First-principles data

1. zircon-type lutetium(III) phosphate: sX-LDA theoretical minimum vertical band gap 7.747 eV; vs measured: optical gap = 8.6 eV (host exciton creation energy)
2. La₂AsS in P4/mmm: N12 minimum optical phonon frequency ω_min at the Γ point (imaginary modes negative) 98.81 1/cm
3. BaSb in P6̄m2: r²SCAN enthalpy of formation -1.20 eV per atom
4. NbTi₂C₂N in P3m1, in the HfTi₂C₂N lattice: DFT-LDA average DOS within approximately ±0.2 eV of the Fermi level 0.351 states/eV per atom
5. WAl₄ in I4/m: r²SCAN theoretical band gap 0.00 eV
6. PbSn₂ZnS₄ in Cm, (100) plane strained biaxially by +1.5%: HSEsol theoretical minimum vertical band gap 1.521 eV, strain energy per atom 1.859 meV/atom, average in-plane stress (tensile positive) 0.791 GPa
7. MgPbSSe in P-6m2: rVV10 volume per atom 24.0 Å^3/atom
8. AlNb₄ in I4/m: PBEsol+DMFT largest screened d-shell local moment in the paramagnetic phase 0.107 μ_B, maximum short-time (τ = 0) d-shell moment 1.740 μ_B, ratio of the quasiparticle effective mass to the band mass 1.117